{"formula": "SrZrO2S", "sg": "P4mm", "xc": "DFT-r2SCAN", "lattice constant a [Å]": 3.993, "lattice constant c [Å]": 5.813, "density [g/cm³]": 4.351, "mean distance to the nearest neighbour [Å]": 2.249}
{"formula": "cubic TiW2", "sg": "Fd-3m", "xc": "DFT-r2SCAN", "lattice constant a [Å]": 7.439, "density [g/cm³]": 13.41, "mean distance to the nearest neighbour [Å]": 2.781}
{"formula": "orthorhombic MgPb2SSe2", "sg": "Cmc21", "xc": "DFT-r2SCAN", "lattice constant a [Å]": 17.25, "lattice constant b [Å]": 6.196, "lattice constant c [Å]": 6.207, "density [g/cm³]": 6.294, "mean distance to the nearest neighbour [Å]": 2.629, "mean distance from Mg to its 4 nearest neighbours [Å]": 2.558}
{"formula": "MgZn3SeTe3", "sg": "Pmm2", "xc": "DFT-r2SCAN", "lattice constant a [Å]": 4.311, "lattice constant b [Å]": 8.574, "lattice constant c [Å]": 6.090, "density [g/cm³]": 5.032, "mean distance to the nearest neighbour [Å]": 2.573}
{"formula": "cadmoselite (CdSe)", "case": "-0.8% biaxial strain in the (11-20) plane", "xc": "DFT-r2SCAN", "lattice constant a [Å]": 4.327, "lattice constant c [Å]": 7.028, "density [g/cm³]": 5.530, "mean distance to the nearest neighbour [Å]": 2.650, "shortest distance from Cd to its first shell of neighbours [Å]": 2.650, "longest distance from Cd to its first shell of neighbours [Å]": 2.655, "experimental value": "unstrained CdSe (P63mc): density = 5.74 g/cm³ (300 K); unstrained CdSe (hexagonal, P63mc): a = 4.299, c = 7.01 Å"}
{"formula": "orthorhombic MoP2", "sg": "Cmc21", "case": "-1% biaxial strain in the (100) plane", "xc": "DFT-r2SCAN", "lattice constant a [Å]": 3.182, "lattice constant b [Å]": 11.09, "lattice constant c [Å]": 4.950, "density [g/cm³]": 6.006, "mean distance to the nearest neighbour [Å]": 2.256, "shortest distance from Mo to its first shell of neighbours [Å]": 2.475, "experimental value": "MoP2 (Cmc21): a = 3.13, b = 11.12 Å (single crystal, single-crystal X-ray diffraction, on the paper's own axes)"}
{"formula": "trigonal TeS2", "sg": "P-3m1", "case": "+3% biaxial strain in the (0001) plane", "xc": "r2SCAN+D3(BJ)", "lattice constant a [Å]": 3.903, "lattice constant c [Å]": 5.707, "density [g/cm³]": 4.228, "mean distance to the nearest neighbour [Å]": 2.704, "shortest distance from Te to its first shell of neighbours [Å]": 2.704, "longest distance from Te to its first shell of neighbours [Å]": 2.704}
{"formula": "monoclinic Cd3HgZn2Te6", "sg": "Cm", "case": "+3% biaxial strain in the (100) plane", "xc": "DFT-HSE06", "lattice constant a [Å]": 19.15, "lattice constant b [Å]": 4.671, "lattice constant c [Å]": 9.351, "density [g/cm³]": 5.870, "mean distance to the nearest neighbour [Å]": 2.756, "shortest distance from Cd to its first shell of neighbours [Å]": 2.838}
{"formula": "Cu2AlGaS4", "sg": "I-4", "xc": "DFT-r2SCAN", "lattice constant a [Å]": 5.308, "lattice constant c [Å]": 10.49, "density [g/cm³]": 3.956, "mean distance to the nearest neighbour [Å]": 2.278}
{"formula": "monoclinic HfTi3C2", "sg": "Pm", "xc": "DFT-r2SCAN", "lattice constant a [Å]": 5.256, "lattice constant b [Å]": 3.139, "lattice constant c [Å]": 5.419, "density [g/cm³]": 6.837, "mean distance to the nearest neighbour [Å]": 2.133, "β of the conventional cell [°]": 109.9}
{"formula": "rhombohedral Mg2Cd3S3Se2", "sg": "R3m", "case": "+3% biaxial strain in the (0001) plane", "xc": "DFT-HSE06", "lattice constant a [Å]": 4.296, "lattice constant c [Å]": 50.06, "density [g/cm³]": 3.985, "mean distance to the nearest neighbour [Å]": 2.557, "shortest distance from Se to its first shell of neighbours [Å]": 2.581, "longest distance from Se to its first shell of neighbours [Å]": 2.663}
{"formula": "tetragonal MgTl2SiSe4", "sg": "I-42m", "case": "+2% biaxial strain in the (001) plane", "xc": "DFT-HSE06", "lattice constant a [Å]": 8.313, "lattice constant c [Å]": 6.524, "density [g/cm³]": 5.725, "mean distance to the nearest neighbour [Å]": 2.575, "shortest distance from Se to its first shell of neighbours [Å]": 2.294, "longest distance from Se to its first shell of neighbours [Å]": 2.294}
{"formula": "Au3Ag", "sg": "Fmmm", "xc": "DFT-r2SCAN", "lattice constant a [Å]": 5.823, "lattice constant b [Å]": 5.824, "lattice constant c [Å]": 8.233, "density [g/cm³]": 16.62, "mean distance to the nearest neighbour [Å]": 2.911, "mean distance from Ag to its 12 nearest neighbours [Å]": 2.911}
{"formula": "orthorhombic CrAu2", "sg": "Fmmm", "xc": "DFT-r2SCAN", "lattice constant a [Å]": 4.078, "lattice constant b [Å]": 4.126, "lattice constant c [Å]": 11.93, "density [g/cm³]": 14.76, "mean distance to the nearest neighbour [Å]": 2.786}
{"formula": "tetragonal VRuCo2", "sg": "P4/mmm", "xc": "DFT-r2SCAN", "lattice constant a [Å]": 3.562, "lattice constant c [Å]": 3.632, "density [g/cm³]": 9.724, "mean distance to the nearest neighbour [Å]": 2.519}
{"formula": "chalcopyrite CuBSe2", "xc": "DFT-PBEsol", "lattice constant a [Å]": 5.248, "lattice constant c [Å]": 9.647, "density [g/cm³]": 5.807, "mean distance to the nearest neighbour [Å]": 2.151, "mean distance from B to its 4 nearest neighbours [Å]": 2.082}
{"formula": "rhombohedral RbBiSTe", "sg": "R3m", "xc": "DFT-r2SCAN", "lattice constant a [Å]": 4.371, "lattice constant c [Å]": 24.46, "density [g/cm³]": 5.589, "mean distance to the nearest neighbour [Å]": 3.068}
{"formula": "rhombohedral NbS2", "sg": "R-3m", "case": "at 1 GPa", "xc": "r2SCAN+D3(BJ)", "lattice constant a [Å]": 3.357, "lattice constant c [Å]": 17.84, "density [g/cm³]": 4.493, "mean distance to the nearest neighbour [Å]": 2.468, "shortest distance from S to its first shell of neighbours [Å]": 2.468, "longest distance from S to its first shell of neighbours [Å]": 2.468, "experimental value": "NbS2 (phase not stated) at ambient pressure: density = 4.4 g/cm³"}
{"formula": "orthorhombic Bi2SeO6", "sg": "Ccce", "xc": "DFT-r2SCAN", "lattice constant a [Å]": 5.727, "lattice constant b [Å]": 15.22, "lattice constant c [Å]": 5.746, "density [g/cm³]": 7.862, "mean distance to the nearest neighbour [Å]": 1.949}
{"formula": "trigonal Ba2ZnF6", "sg": "P-3m1", "case": "-1.5% uniaxial strain along [0001]", "xc": "DFT-r2SCAN", "lattice constant a [Å]": 5.817, "lattice constant c [Å]": 4.431, "density [g/cm³]": 5.807, "mean distance to the nearest neighbour [Å]": 2.184, "shortest distance from Ba to its first shell of neighbours [Å]": 2.733, "longest distance from Ba to its first shell of neighbours [Å]": 2.913}
{"formula": "CsCl-type LaTl", "xc": "DFT-r2SCAN", "lattice constant a [Å]": 3.974, "density [g/cm³]": 9.081, "mean distance to the nearest neighbour [Å]": 3.442, "mean distance from Tl to its 8 nearest neighbours [Å]": 3.442, "experimental value": "a = 3.91 Å (CsCl type)"}
{"formula": "monoclinic SrTaP2O8", "sg": "C2/m", "case": "+1% biaxial strain in the (001) plane", "xc": "DFT-PBEsol", "lattice constant a [Å]": 8.323, "lattice constant b [Å]": 5.376, "lattice constant c [Å]": 7.316, "density [g/cm³]": 4.656, "mean distance to the nearest neighbour [Å]": 1.661, "shortest distance from P to its first shell of neighbours [Å]": 1.508}
{"formula": "CdZnS2", "sg": "P3m1", "case": "+2% biaxial strain in the (0001) plane", "xc": "DFT-r2SCAN", "lattice constant a [Å]": 4.044, "lattice constant c [Å]": 6.485, "density [g/cm³]": 4.373, "mean distance to the nearest neighbour [Å]": 2.402, "shortest distance from Zn to its first shell of neighbours [Å]": 2.330, "longest distance from Zn to its first shell of neighbours [Å]": 2.429}
{"formula": "tetragonal TiNbAl6", "sg": "P4/mmm", "xc": "DFT-r2SCAN", "lattice constant a [Å]": 3.825, "lattice constant c [Å]": 8.593, "density [g/cm³]": 3.999, "mean distance to the nearest neighbour [Å]": 2.704}
{"formula": "Ta5Cr", "sg": "C2/m", "case": "-1% uniaxial strain along [001]", "xc": "DFT-r2SCAN", "lattice constant a [Å]": 10.31, "lattice constant b [Å]": 3.209, "lattice constant c [Å]": 6.463, "density [g/cm³]": 15.63, "mean distance to the nearest neighbour [Å]": 2.725, "shortest distance from Ta to its first shell of neighbours [Å]": 2.690}
{"formula": "MoPt3", "sg": "Pmmn", "case": "-0.8% biaxial strain in the (100) plane", "xc": "DFT-r2SCAN", "lattice constant a [Å]": 4.598, "lattice constant b [Å]": 5.437, "lattice constant c [Å]": 4.816, "density [g/cm³]": 18.79, "mean distance to the nearest neighbour [Å]": 2.714, "shortest distance from Pt to its first shell of neighbours [Å]": 2.712}
{"formula": "Sc3InN4", "sg": "Pm-3m", "xc": "DFT-r2SCAN", "lattice constant a [Å]": 4.554, "density [g/cm³]": 5.376, "mean distance to the nearest neighbour [Å]": 2.277, "shortest distance from Sc to its first shell of neighbours [Å]": 2.277, "longest distance from Sc to its first shell of neighbours [Å]": 2.277}
{"formula": "Hf3S2Se2Te2", "sg": "P3m1", "xc": "r2SCAN+D3(BJ)", "lattice constant a [Å]": 3.775, "lattice constant c [Å]": 18.98, "density [g/cm³]": 7.178, "mean distance to the nearest neighbour [Å]": 2.658, "shortest distance from S to its first shell of neighbours [Å]": 2.536, "longest distance from S to its first shell of neighbours [Å]": 2.562}
{"formula": "tetragonal Ti3Co2Cu", "sg": "P4/mmm", "case": "+1.5% biaxial strain in the (001) plane", "xc": "DFT-r2SCAN", "lattice constant a [Å]": 3.060, "lattice constant c [Å]": 8.909, "density [g/cm³]": 6.471, "mean distance to the nearest neighbour [Å]": 2.612, "shortest distance from Co to its first shell of neighbours [Å]": 2.599, "longest distance from Co to its first shell of neighbours [Å]": 2.626}
{"formula": "triclinic Si3GeTe4I4", "sg": "P1", "case": "-2.25% biaxial strain in the (010) plane", "xc": "r2SCAN+D3(BJ)", "lattice constant a [Å]": 7.624, "lattice constant b [Å]": 7.897, "lattice constant c [Å]": 7.859, "density [g/cm³]": 4.701, "mean distance to the nearest neighbour [Å]": 2.445, "shortest distance from I to its first shell of neighbours [Å]": 2.430}
{"formula": "N", "sg": "Immm", "case": "at 1.5 GPa", "xc": "r2SCAN+D3(BJ)", "lattice constant a [Å]": 3.287, "lattice constant b [Å]": 4.374, "density [g/cm³]": 1.431, "mean distance to the nearest neighbour [Å]": 1.106, "shortest distance from N to its first shell of neighbours [Å]": 1.106, "longest distance from N to its first shell of neighbours [Å]": 1.106, "experimental value": "N2 (solid, Pa-3) at ambient pressure: density = 1.026 g/cm³ (solid, low temperature)"}
{"formula": "9R perovskite BaSiO3", "case": "-4.5% uniaxial strain along [1-100]", "xc": "DFT-r2SCAN", "lattice constant a [Å]": 5.391, "lattice constant c [Å]": 20.04, "density [g/cm³]": 6.133, "mean distance to the nearest neighbour [Å]": 1.980, "shortest distance from Si to its first shell of neighbours [Å]": 1.781, "longest distance from Si to its first shell of neighbours [Å]": 1.877, "experimental value": "unstrained BaSiO3 (orthorhombic, P212121): density = 4.399 g/cm³ (298 K)"}